First-principles data

Task: estimate the GGA-PBEsol result for NaAg₂ [Fd3̄m].
Answer: Poisson's ratio (Voigt–Reuss–Hill average) 0.292, polycrystalline longitudinal elastic wave velocity v_l 3.819 km s⁻¹, transverse sound velocity v_t of the polycrystalline aggregate 2.070 km s⁻¹ and Debye temperature derived from elastic moduli 252.8 K
In the lab, it shows a Debye temperature of 233 K (polycrystal, calorimetric, low-temperature heat capacity).

Task: estimate the GGA-PBE result for TaTi₃C₄ [Pm3̄m].
Answer: Poisson's ratio (Voigt–Reuss–Hill average) 0.212, polycrystalline longitudinal elastic wave velocity v_l 8.465 km s⁻¹, transverse sound velocity v_t of the polycrystalline aggregate 5.115 km s⁻¹ and Debye temperature derived from elastic moduli 769.5 K

Q: What does GGA-PBEsol give for ZrPtSi [F4̄3m] (constrained to the TiPtSi lattice)?
A: The Poisson's ratio (Voigt–Reuss–Hill average) is 0.363, the polycrystalline longitudinal elastic wave velocity v_l is 5.980 km s⁻¹, the transverse sound velocity v_t of the polycrystalline aggregate is 2.777 km s⁻¹ and the Debye temperature derived from elastic moduli is 364.2 K.

Q: What does PBE+U give for LuNiP [F4̄3m]?
A: The Poisson's ratio (Voigt–Reuss–Hill average) is 0.325, the polycrystalline longitudinal elastic wave velocity v_l is 4.491 km s⁻¹, the transverse sound velocity v_t of the polycrystalline aggregate is 2.285 km s⁻¹ and the Debye temperature derived from elastic moduli is 299.8 K.

Task: estimate the r²SCAN result for cubic lead zirconate [Pm3̄m].
Answer: Poisson's ratio (Voigt–Reuss–Hill average) 0.286, polycrystalline longitudinal elastic wave velocity v_l 5.971 km s⁻¹, transverse sound velocity v_t of the polycrystalline aggregate 3.268 km s⁻¹ and Debye temperature derived from elastic moduli 446.7 K

Task: estimate the GGA-PBEsol result for GeHf₅N₈ [F4̄3m].
Answer: Poisson's ratio (Voigt–Reuss–Hill average) 0.294, polycrystalline longitudinal elastic wave velocity v_l 6.028 km s⁻¹, transverse sound velocity v_t of the polycrystalline aggregate 3.254 km s⁻¹ and Debye temperature derived from elastic moduli 466.3 K

Task: estimate the r²SCAN result for cubic perovskite BaMoO3 [Pm-3m].
Answer: Poisson's ratio (Voigt–Reuss–Hill average) 0.293, polycrystalline longitudinal elastic wave velocity v_l 6.715 km s⁻¹, transverse sound velocity v_t of the polycrystalline aggregate 3.635 km s⁻¹ and Debye temperature derived from elastic moduli 510.9 K

Q: What does r²SCAN give for cubic perovskite CaNbO₃ [Pm3̄m]?
A: The Poisson's ratio (Voigt–Reuss–Hill average) is 0.339, the polycrystalline longitudinal elastic wave velocity v_l is 7.809 km s⁻¹, the transverse sound velocity v_t of the polycrystalline aggregate is 3.858 km s⁻¹ and the Debye temperature derived from elastic moduli is 551.6 K.

Q: What does revPBE give for B2 RuGa [Pm3̄m]?
A: The Poisson's ratio (Voigt–Reuss–Hill average) is 0.298, the polycrystalline longitudinal elastic wave velocity v_l is 5.410 km s⁻¹, the transverse sound velocity v_t of the polycrystalline aggregate is 2.903 km s⁻¹ and the Debye temperature derived from elastic moduli is 398.2 K.

Task: estimate the r²SCAN result for cubic perovskite calcium titanate.
Answer: Poisson's ratio (Voigt–Reuss–Hill average) 0.251, polycrystalline longitudinal elastic wave velocity v_l 9.415 km s⁻¹, transverse sound velocity v_t of the polycrystalline aggregate 5.430 km s⁻¹ and Debye temperature derived from elastic moduli 796.8 K
As measured, CaTiO3 (Pnma) has a Debye temperature of 750 K. As measured, CaTiO3 (perovskite, Pnma) has a Poisson's ratio of 0.25, a longitudinal speed of sound of 8.84 km/s (isotropic aggregate value) and a transverse speed of sound of 5.07 km/s (isotropic aggregate value).

Q: What does r²SCAN give for Zr₃VC₄ [Pm3̄m]?
A: The Poisson's ratio (Voigt–Reuss–Hill average) is 0.204, the polycrystalline longitudinal elastic wave velocity v_l is 8.601 km s⁻¹, the transverse sound velocity v_t of the polycrystalline aggregate is 5.244 km s⁻¹ and the Debye temperature derived from elastic moduli is 750.1 K.

Task: estimate the GGA-PBE result for Cu3Au-type ScIr₃.
Answer: Poisson's ratio (Voigt–Reuss–Hill average) 0.292, polycrystalline longitudinal elastic wave velocity v_l 4.886 km s⁻¹, transverse sound velocity v_t of the polycrystalline aggregate 2.648 km s⁻¹ and Debye temperature derived from elastic moduli 354.4 K

Task: estimate the GGA-PBEsol result for strontium manganite [Pm3̄m] (remark: not the ground state).
Answer: Poisson's ratio (Voigt–Reuss–Hill average) 0.246, polycrystalline longitudinal elastic wave velocity v_l 7.629 km s⁻¹, transverse sound velocity v_t of the polycrystalline aggregate 4.425 km s⁻¹ and Debye temperature derived from elastic moduli 659.7 K

Task: estimate the r2SCAN+rVV10 result for rock-salt cadmium sulfide [Fm3̄m].
Answer: Poisson's ratio (Voigt–Reuss–Hill average) 0.299, polycrystalline longitudinal elastic wave velocity v_l 4.840 km s⁻¹, transverse sound velocity v_t of the polycrystalline aggregate 2.594 km s⁻¹ and Debye temperature derived from elastic moduli 317.0 K
Measurements on CdS (P63mc) find a Debye temperature of 219 K. Measurements on CdS (hexagonal, P63mc) find a Poisson's ratio of 0.38 (polycrystal, 293 K). Measurements on CdS (hexagonal, class 6mm, P63mc) find a transverse speed of sound of 1.8 km/s (piezoelectrically stiffened shear mode v4D). Measurements on CdS (wurtzite, P63mc) find a longitudinal speed of sound of 4.24 km/s.

Q: What does GGA-PBEsol give for B3 magnesium sulfide?
A: The Poisson's ratio (Voigt–Reuss–Hill average) is 0.359, the polycrystalline longitudinal elastic wave velocity v_l is 6.313 km s⁻¹, the transverse sound velocity v_t of the polycrystalline aggregate is 2.964 km s⁻¹ and the Debye temperature derived from elastic moduli is 351.7 K.

Task: estimate the r²SCAN result for LaIn₃ [Pm3̄m].
Answer: Poisson's ratio (Voigt–Reuss–Hill average) 0.264, polycrystalline longitudinal elastic wave velocity v_l 3.595 km s⁻¹, transverse sound velocity v_t of the polycrystalline aggregate 2.036 km s⁻¹ and Debye temperature derived from elastic moduli 224.5 K
In the lab, it shows a Debye temperature of 170 K (AuCu3 type, calorimetric, fit to heat capacity over 7-300 K).

Task: estimate the GGA-PBEsol result for ordered BaZr₀.₅Ti₀.₅O₃ [Fm3̄m].
Answer: Poisson's ratio (Voigt–Reuss–Hill average) 0.245, polycrystalline longitudinal elastic wave velocity v_l 7.082 km s⁻¹, transverse sound velocity v_t of the polycrystalline aggregate 4.118 km s⁻¹ and Debye temperature derived from elastic moduli 569.6 K

Q: What does PBE+U give for cubic perovskite cesium cadmium fluoride [Pm3̄m]?
A: The Poisson's ratio (Voigt–Reuss–Hill average) is 0.305, the polycrystalline longitudinal elastic wave velocity v_l is 4.027 km s⁻¹, the transverse sound velocity v_t of the polycrystalline aggregate is 2.132 km s⁻¹ and the Debye temperature derived from elastic moduli is 265.9 K.
As measured, it has a Poisson's ratio of 0.307 (cubic perovskite, 298 K, Hill average of single-crystal elastic constants, ultrasonic pulse), a longitudinal speed of sound of 4.226 km/s (perovskite (cubic), 298 K, Hill average from single-crystal constants, ultrasonic pulse) and a Debye temperature of 284.2 K (perovskite (cubic), 298 K, from elastic constants, from room-temperature elastic constants, Hill average).

Q: What does WC give for zinc telluride?
A: The Poisson's ratio (Voigt–Reuss–Hill average) is 0.294, the polycrystalline longitudinal elastic wave velocity v_l is 3.809 km s⁻¹, the transverse sound velocity v_t of the polycrystalline aggregate is 2.056 km s⁻¹ and the Debye temperature derived from elastic moduli is 225.6 K.
In the lab, it shows a Poisson's ratio of 0.31, a longitudinal speed of sound of 3.8 km/s (298 K) and a Debye temperature of 225 K (from low-temperature elastic constants, on a single crystal).

Task: estimate the GGA-PBEsol result for La₃InB [Pm3̄m].
Answer: Poisson's ratio (Voigt–Reuss–Hill average) 0.271, polycrystalline longitudinal elastic wave velocity v_l 3.717 km s⁻¹, transverse sound velocity v_t of the polycrystalline aggregate 2.083 km s⁻¹ and Debye temperature derived from elastic moduli 224.2 K

Task: estimate the DFT-LDA result for Cd₃GaC [Pm3̄m].
Answer: Poisson's ratio (Voigt–Reuss–Hill average) 0.420, polycrystalline longitudinal elastic wave velocity v_l 3.634 km s⁻¹, transverse sound velocity v_t of the polycrystalline aggregate 1.348 km s⁻¹ and Debye temperature derived from elastic moduli 172.3 K

Task: estimate the PBE+D3 result for Cs2PbF6 [Fm-3m].
Answer: Poisson's ratio (Voigt–Reuss–Hill average) 0.348, polycrystalline longitudinal elastic wave velocity v_l 2.220 km s⁻¹, transverse sound velocity v_t of the polycrystalline aggregate 1.073 km s⁻¹ and Debye temperature derived from elastic moduli 128.3 K

Q: What does GGA-PBE give for ordered KTa₀.₅Nb₀.₅O₃ [Fm3̄m]?
A: The Poisson's ratio (Voigt–Reuss–Hill average) is 0.229, the polycrystalline longitudinal elastic wave velocity v_l is 7.720 km s⁻¹, the transverse sound velocity v_t of the polycrystalline aggregate is 4.575 km s⁻¹ and the Debye temperature derived from elastic moduli is 641.2 K.

Task: estimate the r²SCAN result for CsCl-type CsAu [Pm-3m].
Answer: Poisson's ratio (Voigt–Reuss–Hill average) 0.260, polycrystalline longitudinal elastic wave velocity v_l 1.881 km s⁻¹, transverse sound velocity v_t of the polycrystalline aggregate 1.072 km s⁻¹ and Debye temperature derived from elastic moduli 104.4 K
Experimentally, it has a Debye temperature of 72 K (CsCl type, from Moessbauer data, at 1 bar, Au-197 Moessbauer).